First-principles data

Crystal, Space group, System, Theory, Remark, Result, experiment
Bi2GdY, No. 166, -, PBEsol+U, doubtful, density of states within about 0.2 eV of the Fermi energy 0.161 states/eV per atom; spin polarisation of the electronic states near the Fermi level 8.43 %, -
FeNiB2, Amm2, "+1% biaxial strain in the (001) plane, other dimensions held", LDA, -, density of states within about 0.2 eV of the Fermi energy 0.438 states/eV per atom; ⟨v_F⟩ 3.154 10⁵ m/s; spin polarisation of the electronic states near the Fermi level 6.92 %; highest spin magnetic moment among all atomic sites 1.131 μ_B, -
MnSi, No. 221, -, LDA, -, density of states within about 0.2 eV of the Fermi energy 0.951 states/eV per atom; ⟨v_F⟩ 4.072 10⁵ m/s, -
Fe2Co3Pt3, P-4m2, -1.2% uniaxial strain along [001], GGA-PBE, -, "density of states within about 0.2 eV of the Fermi energy 0.801 states/eV per atom; spin polarisation of the electronic states near the Fermi level -52.71 %; highest spin magnetic moment among all atomic sites 2.983 μ_B; E_strain 0.927 meV per atom; uniaxial stress (+ tensile, − compressive) -1.919 GPa", -
ordered Sn0.6Ge0.4, No. 166, -, LDA (VWN), -, density of states within about 0.2 eV of the Fermi energy 0.542 states/eV per atom, -
A15 SiV3, No. 223, -, PW91, -, density of states within about 0.2 eV of the Fermi energy 1.544 states/eV per atom, -
MoPtS4, No. 187, "ε_[11-20] = +0.8%, uniaxial", GGA-PBE, -, density of states within about 0.2 eV of the Fermi energy 0.532 states/eV per atom, -
Ru7Rh, Amm2, -, GGA-PBEsol, -, density of states within about 0.2 eV of the Fermi energy 0.829 states/eV per atom, -
Co7W, No. 123, -, vdW-DF-C09, -, density of states within about 0.2 eV of the Fermi energy 1.026 states/eV per atom; spin polarisation of the electronic states near the Fermi level -47.81 %; highest spin magnetic moment among all atomic sites 1.769 μ_B, -
HfNiSi4Ti2, No. 6, -, GGA-PBEsol, -, density of states within about 0.2 eV of the Fermi energy 0.523 states/eV per atom, -
AsBiO4Y4, No. 12, "ε_[010] = -4.5%, uniaxial", GGA-PBEsol, -, "density of states within about 0.2 eV of the Fermi energy 0.134 states/eV per atom; E_strain 11.62 meV per atom; uniaxial stress (+ tensile, − compressive) -4.152 GPa", -
Heusler MnPd2Sb, Fm-3m, +0.8% uniaxial strain along [001], LDA (VWN), -, density of states within about 0.2 eV of the Fermi energy 0.455 states/eV per atom; ⟨v_F⟩ 5.186 10⁵ m/s; spin polarisation of the electronic states near the Fermi level -17.08 %; highest spin magnetic moment among all atomic sites 3.886 μ_B, "unstrained MnPd2Sb (Fm-3m): ordered moment 4.4 μB (for Mn, magnetic and neutron diffraction study)"
S2V, -, "free-standing 2D crystal, at the lattice parameters of VSe2", LDA, doubtful, density of states within about 0.2 eV of the Fermi energy 0.968 states/eV per atom, -
A15 GaV3, No. 223, -, LDA, -, density of states within about 0.2 eV of the Fermi energy 1.939 states/eV per atom; highest spin magnetic moment among all atomic sites 0.000 μ_B, -
CoMnO5Sr2, No. 123, "ε_[001] = +2.4%, uniaxial", revPBE, -, "density of states within about 0.2 eV of the Fermi energy 0.657 states/eV per atom; spin polarisation of the electronic states near the Fermi level -73.68 %; highest spin magnetic moment among all atomic sites 3.166 μ_B; E_strain 4.241 meV per atom; uniaxial stress (+ tensile, − compressive) 4.089 GPa", -
C2SiW, No. 160, -, GGA-PBEsol, -, density of states within about 0.2 eV of the Fermi energy 0.394 states/eV per atom; ⟨v_F⟩ 3.428 10⁵ m/s, -